Calculated properties

Ta3W2Mo3 intermetallic (Immm) by HSE06 → calculated electronic band gap 0.00 eV
SrCa3Ge2 (strontium calcium germanide) (Pmc21), (110) slab, 12.8 Å thick layer by PBEsol → specific surface energy 0.77 J/m2
BaRhPt2Ga4 intermetallic (R-3m), neutral vacancy on the Rh sublattice (V_Rh), 32-atom host supercell by r²SCAN+SOC → mean density of states in a window of roughly ±0.4 eV centred on EF 0.385 states/eV per atom
trirutile-type nickel(II) antimonate, (100) slab, 4.7 Å thick layer by PBEsol → calculated electronic band gap 0.37 eV; vs measured: NiSb2O6 (tetragonal trirutile, P42/mnm): band gap = 3.2 eV (powder, nanostructure, UV-vis absorption)
AuNi5Te8 (gold nickel telluride) (I-4m2), Ni-site Co (Co_Ni) (4-fold site), sublattice concentration 1/10 by r²SCAN+rVV10 → mean density of states in a window of roughly ±0.4 eV centred on EF 0.591 states/eV per atom
Mo2SSe2Te, S-site Br (Br_S) in a sheet, 16.7% Br doping by r²SCAN → vertical distance between the top and bottom atoms 3.631 Å, doped-site bond distance d_avg, averaged over the 3 nearest neighbours 2.637 Å, relative change in area per atom 1.308 %
KInSe (potassium indium selenide) (Cmcm), (100) slab, 12.1 Å thick layer by r²SCAN (remark: doubtful) → work function Φ 3.00 eV
Co3Se4O10Cl2 (C2/m) by PBEsol+DMFT → long-time d-shell moment in the paramagnet (maximum over sites) 2.878 μ_B, largest instantaneous d-shell moment m_inst 2.902 μ_B
Li4BaAs2 (lithium barium arsenide) (R-3m) by PBEsol (remark: without LO-TO splitting) → top zone-centre optical mode 406 cm-1
Yb2MnS4 (ytterbium manganese sulfide) (I41/amd), S-site O (O_S), sublattice concentration 1/16 by PBEsol (remark: 4f moments left out) → largest atomic spin magnetic moment 4.323 μ_B
HfTaV2Ge2 (P4mm), Zr substituting for Hf, 1 in 4 by r²SCAN+D3(BJ)-ATM → ΔE_sub -0.14 eV
TaIrO4 (tantalum iridium oxide) (C2/m) by sX-LDA → calculated electronic band gap 2.73 eV
Hf2Au3Cu intermetallic (P4mm), (110) slab, 7.4 Å thick layer by r²SCAN+rVV10 → specific surface energy 1.58 J/m2
Zr2ZnIn (I4/mmm) by PBEsol (remark: without LO-TO splitting) → top zone-centre optical mode 214 cm-1
W3S2Se4 (P-6m2) by vdW-DF-cx → calculated electronic band gap 0.68 eV
CaAgRhH6 (calcium silver rhodium hydride) (F-43m) by PBEsol+DMFT → long-time d-shell moment in the paramagnet (maximum over sites) 0.019 μ_B, largest instantaneous d-shell moment m_inst 1.063 μ_B
Hf2Ge (hafnium germanide) (I4/mcm), Hf-site Ti (Ti_Hf), sublattice concentration 1/16 by PBEsol → ΔE_sub 0.28 eV
BaSrFeO4 (Cmcm), neutral F interstitial, 28-atom cell by PBEsol → mean density of states in a window of roughly ±0.4 eV centred on EF 0.326 states/eV per atom, DOS spin polarization near EF -56.27 %, net magnetic moment of the simulation cell (spin only) 13.64 μ_B, largest atomic spin magnetic moment 3.141 μ_B
MgSc2Pd3 intermetallic (P4/mmm) by MACE-MPA-0 (machine-learned potential) → compression modulus 93 GPa
MgPdAu6 intermetallic (Fmmm) by PBEsol → mean atomic volume 16.6 Å^3/atom
TiRuCoGe (titanium ruthenium cobalt germanide) (F-43m), (110) slab, 8.4 Å thick layer by HSE06 → mean density of states in a window of roughly ±0.2 eV centred on EF 0.242 states/eV per atom, DOS spin polarization near EF 62.83 %, largest atomic spin magnetic moment 1.550 μ_B
CaMnIrO4 (calcium manganese iridium oxide) (P2/m) by HSE06 → magnetic moment per atom 0.57 μB/atom
Na2PtS2 (sodium platinum sulfide) (Cmc21), S-site Cl (Cl_S) (7-fold site), sublattice concentration 1/12 by r²SCAN+rVV10 → ΔE_sub 0.72 eV
β-InSe (P63/mmc), sheet, 2 layers by r²SCAN+D3(BJ) → conduction-band effective mass 0.17 m_0